TlErZnS3 [Cmcm]; r²SCAN; E_f -1.44 eV per atom
Mo1 N4 Si2 [P6_3/mmc, hexagonal]; the study of doping limits (r2SCAN+rVV10, against HSE06's band edges); CBM energy minus n-type Fermi-level pinning energy 0.07 eV; p-type doping limit above the VBM -0.57 eV; higher of the two doping limits, each measured into the gap from its band edge 0.07 eV
WMo2Se2S16 [P312]; HSE06+D3; calculated lowest direct bandgap 2.20 eV; calculated E_gap with SO coupling 2.10 eV; crystal density 3.43 g/cm^3; formation energy ΔEcp relative to the most competing phases 57 meV atom⁻¹
Mg1 O4 Sc2 [Cmcm, orthorhombic]; r²SCAN; atomic volume 10.9 A^3/atom
Cu1 Ge1 Ti1 (001) [I4/mmm, tetragonal]; r²SCAN; surface energy per unit area 1.60 J/m^2
aluminium orthovanadate [P3_121, trigonal]; r2SCANh; E_f -2.84 eV per atom
BaAg2SiS4 [I-42m]; r²SCAN; clamped-ion permittivity ε∞ computed with the r2SCAN functional 5.62
As1 Co3 O8 [C2/m, monoclinic]; r2SCAN+U; bulk modulus B0 127 GPa
C2 Ta1 Zr1 [I4_1/amd, tetragonal]; r²SCAN; atomic volume 12.0 A^3/atom
Ni3GaSi5 [Imm2], (101) surface, sites: 2; the study of adsorption in the RPA (on RPBE's orbitals and structures); E_top − E_other for CO (RPA, most favorable other site) -0.06 eV
Ac2 As1 N1 [P2_1/m, monoclinic]; r²SCAN; bulk modulus B0 62 GPa
Fe1 Mn1 Zr1 (031) [Imma, orthorhombic]; r²SCAN; surface energy per unit area 2.18 J/m^2
Sn2O3 [R-3]; rev-vdW-DF2; atomic volume 17.4 A^3/atom
lead metagermanate [R-3, rhombohedral]; HSE06; calculated lowest direct bandgap 4.53 eV; calculated E_gap with SO coupling 4.02 eV [measured: PbGeO3 (phase not stated): optical gap 3.94 eV (powder, nanostructure, flower-like microstructures of nanorods 100-300 nm wide, optical absorption edge)]
K6 Mo3 O13 Rb1 [P-1, triclinic]; r2SCAN+U; bulk modulus B0 23 GPa
Al9 Co2 La1 [P6/mmm, hexagonal]; r²SCAN; crystal density 4.06 g/cm^3; formation energy ΔEcp relative to the most competing phases -13 meV atom⁻¹; cohesive energy 4.23 eV per atom; D(EF) 0.30 per eV per atom
SnAsBr [I41/a]; r2SCAN+rVV10; bulk modulus B0 18 GPa
HfV2O7 [R-3m]; r²SCAN; atomic volume 19.6 A^3/atom [measured: HfV2O7 (Pa-3): volume 16.77 Å³/atom (diffraction)]
Ca1 N10 Si7 [Pc, monoclinic]; r²SCAN; bulk modulus B0 165 GPa
CsRhGeSe2S2 [R3]; r²SCAN; atomic volume 29.6 A^3/atom
Ca1 Ni7 O14 [P-3, trigonal]; r2SCAN+U+rVV10; E_f -0.96 eV per atom
Cd3 Ge1 Mg1 S6 [Cc, monoclinic]; HSE06; calculated bandgap 2.75 eV
Gd6O(CO3)6(OH)4 [P3, trigonal]; r²SCAN; atomic volume 10.4 A^3/atom
Co8 Hf2 Nb1 Sc1 [R3m, rhombohedral]; r²SCAN; E_f -0.20 eV per atom